Simulation summary

crystal	symmetry	case	functional	result	experiment
tetragonal lithium iron arsenide (LiFeAs)	P4/nmm	-	r2SCAN	bulk modulus B0 51 GPa	bulk modulus = 57.3 GPa (powder, X-ray diffraction in a helium-loaded diamond anvil cell)
Hg2AuPO4	Pbam	(021) surface	r2SCAN	surface energy γ 0.44 J/m²	-
rhombohedral indium sulfide In3S4	R-3m	-	anisotropic Eliashberg theory in PBEsol	superconducting transition temperature from anisotropic Eliashberg theory 1.3 K	-
tetragonal Si3Se5S	P4_2/m	gap: HSE06, wavelength: 193, period: 100, width: 30, height: 150	Meep, on r2SCAN with the gap of HSE06	193 nm extinction ratio as a wire-grid polarizer 39.8 dB; transmission of the wire grid at 193 nm 26 %	-
orthorhombic divanadium carbide (V2C)	Pnma	(201) face	r2SCAN	work function 4.04 eV	-
orthorhombic Si3C4	Pna2_1	-	r2SCAN	calculated Eg 0.82 eV	-
tetragonal ordered CuGa0.5Al0.5Se2	I-4	-	r2SCAN	mean atomic volume 21.7 Å³ per atom	-
orthorhombic vanadium(V) oxide (V2O5)	Pnma	wavelength: 248, thickness: 2000, diameter: 80, bias: 5, gap: HSE06, bands: semilocal	HSE06, without spin-orbit coupling	calculated photodiode band gap 3.56 eV	-
orthorhombic cesium zinc indium phosphide CsZnIn2P3	Ama2	-	r2SCAN	net magnetic moment μ 0.00 Bohr magnetons per atom	-
Sn(NH3)IF	P1	-	rev-vdW-DF2	D_calc 3.85 g/cm³; formation energy with respect to competing phases 11 meV/atom	-
CaNi2F6	P-31m	-	r2SCAN+U	bulk modulus B0 88 GPa	-
tetragonal thallium monoselenide (TlSe)	I4/mmm	-	G0W0 from r2SCAN	inelastic lifetime τ of 2 eV electrons in the G0W0 approximation 8.5 fs; G₀W₀ IMFP for 2 eV electrons 4.4 nm; G₀W₀ IMFP for 5 eV electrons 2.5 nm; inelastic lifetime τ of 2 eV holes in the G0W0 approximation 3.9 fs; inelastic mean free path (IMFP) of 2 eV holes from G₀W₀ 2.7 nm	-